Task: estimate the CHGNet 0.3.0 (machine-learned potential) result for AlBNP in Pmm2 (-1% biaxial strain in the (010) plane) (remark: doubtful: it relaxed to a cell whose proportions differ from the given one's by over 8%; without LO-TO splitting).
Answer: top zone-centre optical mode 529 cm-1

Task: estimate the HSE06 result for tetragonal GaCuNi₂ in P4/mmm (remark: without LO-TO splitting).
Answer: top zone-centre optical mode 270 cm-1

Task: estimate the PET-OMAD-S (machine-learned potential) result for orthorhombic NaPSSe₂ in Immm (remark: without LO-TO splitting).
Answer: top zone-centre optical mode 511 cm-1

Task: estimate the r2SCAN result for tetragonal Ga₄InAgS₄Se₄ in P4̄2m (+2.25% shear strain between [110] and [001]) (remark: without LO-TO splitting).
Answer: top zone-centre optical mode 349 cm-1

Q: What does PET-OMat-S (machine-learned potential) give for rhombohedral ordered CdS₀.₄Se₀.₆ in R3m (+1% biaxial strain in the (0001) plane) (remark: without LO-TO splitting)?
A: The top zone-centre optical mode is 270 cm-1.

Task: estimate the HSE06 result for tetragonal CuAg₂Mg in I4/mmm (-1.2% biaxial strain in the (110) plane) (remark: without LO-TO splitting).
Answer: top zone-centre optical mode 256 cm-1

Q: What does HSE06 give for trigonal SnSi₆C in P3m1 (at 10 GPa) (remark: without LO-TO splitting)?
A: The top zone-centre optical mode is 656 cm-1.

Q: What does HSE12s give for orthorhombic Y₂GeSi₂ in Immm (remark: without LO-TO splitting)?
A: The top zone-centre optical mode is 400 cm-1.

Task: estimate the SevenNet-l3i5+D3(BJ) (machine-learned potential) result for rhombohedral ZnPbSeTe in R3m (remark: without LO-TO splitting).
Answer: top zone-centre optical mode 188 cm-1

Q: What does MACE-MPA-0 (machine-learned potential) give for rhombohedral GaNb₂TiC₃ in R3m (remark: without LO-TO splitting)?
A: The top zone-centre optical mode is 545 cm-1.

Q: What does r2SCAN give for orthorhombic ordered AlAs₀.₆Sb₀.₄ in Imm2 (remark: without LO-TO splitting)?
A: The top zone-centre optical mode is 357 cm-1.

Q: What does PBEsol give for rhombohedral PbLa₂CdO₆ in R3 (remark: without LO-TO splitting)?
A: The top zone-centre optical mode is 523 cm-1.

Q: What does PET-OMat-S (machine-learned potential) give for VNiIrPt in Pmmm (remark: without LO-TO splitting)?
A: The top zone-centre optical mode is 229 cm-1.

Task: estimate the PBEsol result for trigonal PbSrSO₆ in P312 (on the lattice of CaPbSO6) (remark: without LO-TO splitting).
Answer: top zone-centre optical mode 745 cm-1

Q: What does CAM-B3LYP give for monoclinic ThZnLi₂Te₄ in P2/m (remark: without LO-TO splitting)?
A: The top zone-centre optical mode is 282 cm-1.

Task: estimate the SevenNet-0 (machine-learned potential) result for rhombohedral BaSbO₃ in R3̄ (-2.25% biaxial strain in the (11-20) plane) (remark: without LO-TO splitting).
Answer: top zone-centre optical mode 466 cm-1
As measured, unstrained BaSbO3 (breathing-distorted cubic perovskite, Fm-3m) has a highest zone-centre phonon of 672 cm⁻¹ (powder, Raman scattering).

Task: estimate the PBEsol result for nine-layer rhombohedral barium ruthenate (remark: without LO-TO splitting).
Answer: top zone-centre optical mode 671 cm-1
Experimentally, it has a highest zone-centre phonon of 625 cm⁻¹ (9-layer polytype, single crystal, 300 K, Raman scattering).

Task: estimate the PBEsol result for trigonal Cu₂Ir in P3̄m1 (remark: without LO-TO splitting).
Answer: top zone-centre optical mode 256 cm-1

Task: estimate the PBEsol result for trigonal Cu₂Mg₂Ca₃As₄ in P3̄m1 (remark: without LO-TO splitting).
Answer: top zone-centre optical mode 303 cm-1

Q: What does PBEsol give for trigonal KRb₂Br₃ in P3̄m1 (remark: without LO-TO splitting)?
A: The top zone-centre optical mode is 134 cm-1.

Q: What does r2SCAN give for OsGa3 in P42/mnm (+2.4% biaxial strain in the (001) plane) (remark: without LO-TO splitting)?
A: The top zone-centre optical mode is 279 cm-1.

Q: What does PBEsol give for monoclinic Al₃GaN₃As in Cm (at 2 GPa) (remark: without LO-TO splitting)?
A: The top zone-centre optical mode is 645 cm-1.

Task: estimate the rVV10 result for 1T-niobium ditelluride in P3̄m1 (+1.5% uniaxial strain along [11-20]) (remark: without LO-TO splitting).
Answer: top zone-centre optical mode 241 cm-1
In experiments on unstrained NbTe2 (monoclinic distorted 1T, C2/m), the highest zone-centre phonon is 254.1 cm⁻¹ (Raman spectroscopy).

Task: estimate the r2SCAN+rVV10 result for HfZrSe3Te in P3m1 (-1% biaxial strain in the (0001) plane) (remark: without LO-TO splitting).
Answer: top zone-centre optical mode 261 cm-1